Calculated properties

formula  symmetry  functional  atomic volume [Å³ per atom]  expt.
TiO  P6̄2m  HSE  10.1  TiO (Fm-3m): volume 9.89 Å³/atom (diffraction)
PbZn3S4  P-43m  MACE-MPA-0+D3(BJ) (machine-learned potential)  22.6  -
RbAgCdTe₂  I4̄m2  mBEEF  33.3  -
KRbCdSnCl₆  R3  GGA-PBEsol  29.2  -